Calculated properties

- orthorhombic Ca1 Hf1 O8 P2 [Pnma]: HSE06 volume per atom 12.8 Å³/atom
- orthorhombic Lu1 N2 Ti2 [Immm]: r2SCAN volume per atom 13.1 Å³/atom
- rhombohedral C2 Pa1 Th1 [R-3m]: r2SCAN+rVV10 volume per atom 17.7 Å³/atom
- TaC [P63/mmc]: PBEsol volume per atom 11.5 Å³/atom; vs measured: TaC (Fm-3m): volume 11.04 Å³/atom (diffraction)
- orthorhombic Nd8 O32 Si1 V7 [Pmm2]: r2SCAN volume per atom 14.4 Å³/atom
- tetragonal Nb1 Ru1 [P4/mmm]: r2SCAN volume per atom 15.8 Å³/atom; vs measured: volume 15.21 Å³/atom (diffraction)
- monoclinic B32 Co3 Mn5 [P2/m]: r2SCAN volume per atom 7.2 Å³/atom
- rhombohedral Cs1 O12 P3 Ti2 [R-3c]: HSE06 volume per atom 13.2 Å³/atom
- tetragonal Nb2 O3 Ta1 [P4/mmm]: r2SCAN volume per atom 12.5 Å³/atom
- thortveitite-type Ca$_{2}$As$_{2}$O$_{7}$: r2SCAN volume per atom 14.4 Å³/atom
- tetragonal Se1 Si1 Th1 [I4/mmm]: r2SCAN volume per atom 23.7 Å³/atom
- scheelite-type NdTaO$_{4}$: r2SCAN volume per atom 13.5 Å³/atom; vs measured: volume 13.81 Å³/atom (diffraction)
- monoclinic Ga2 O5 Si1 [C2/m]: HSE06 volume per atom 12.0 Å³/atom
- orthorhombic Fe1 Mg1 O2 [Pmmn]: r2SCAN+U volume per atom 9.8 Å³/atom
- cubic F4 Li1 Na3 [Pm-3m]: HSEsol volume per atom 11.2 Å³/atom
- tetragonal Co4 Ge10 Lu5 [P4/mbm]: r2SCAN volume per atom 17.0 Å³/atom